{"formula": "monoclinic AgIn₂Te₃I", "sg": "Cm", "xc": "DFT (r2SCAN)", "volume per atom [Å^3/atom]": 37.5}
{"formula": "tetragonal calcium titanium oxide", "observed": "volume 11.76 Å³/atom (298 K, diffraction)", "xc": "rigid-ion Morse (force field)", "volume per atom [Å^3/atom]": 11.3}
{"formula": "rhombohedral Rh₂Pd₃", "sg": "R3̄m", "xc": "DFT (r2SCAN)", "volume per atom [Å^3/atom]": 14.4}
{"formula": "monoclinic Al₅GaSe₆", "sg": "Cm", "xc": "r²SCAN+D3(BJ)", "volume per atom [Å^3/atom]": 24.9}
{"formula": "cubic ordered Rb₀.₅K₀.₅Cl", "sg": "Fm3̄m", "xc": "DFT (r2SCAN)", "volume per atom [Å^3/atom]": 28.7}
{"formula": "trigonal Rb₃RhF₆", "sg": "P3̄m1", "xc": "SevenNet-0 (machine-learned potential)", "volume per atom [Å^3/atom]": 23.6}
{"formula": "orthorhombic ordered Sc₀.₅In₀.₅N", "sg": "Pmma", "xc": "DFT (r2SCAN)", "volume per atom [Å^3/atom]": 12.0}
{"formula": "orthorhombic ordered Mg₀.₅Zn₀.₅S", "sg": "Pnma", "xc": "DFT-PBEsol", "volume per atom [Å^3/atom]": 19.7}
{"formula": "orthorhombic Pt₂Co₅Cu", "sg": "Cmmm", "xc": "DFT (r2SCAN)", "volume per atom [Å^3/atom]": 12.2}
{"formula": "BaSrZn2Sn2", "sg": "P-3m1", "xc": "DFT-PBEsol", "volume per atom [Å^3/atom]": 28.7}
{"formula": "rhombohedral MgLaPd₂", "sg": "R3̄m", "xc": "SevenNet-0 (machine-learned potential)", "volume per atom [Å^3/atom]": 22.0}
{"formula": "orthorhombic MgHgZnS₃", "sg": "Imm2", "xc": "hybrid DFT (HSE06)", "volume per atom [Å^3/atom]": 22.8}
{"formula": "trigonal Be₃Zn₂CdSe₃Te₃", "sg": "P31m", "xc": "DFT-PBEsol", "volume per atom [Å^3/atom]": 23.1}
{"formula": "hexagonal Co₃Ru₃Ge₂Si", "sg": "P6̄2m", "xc": "HISS", "remark": "doubtful: the cell isn't fully relaxed", "volume per atom [Å^3/atom]": 13.3}
{"formula": "tetragonal SrAuZn₂Sn", "sg": "I4mm", "xc": "DFT (r2SCAN)", "volume per atom [Å^3/atom]": 22.6}
{"formula": "orthorhombic Ta₃Cu₂AuZn₆", "sg": "Cmmm", "xc": "hybrid DFT (HSE06)", "volume per atom [Å^3/atom]": 15.0}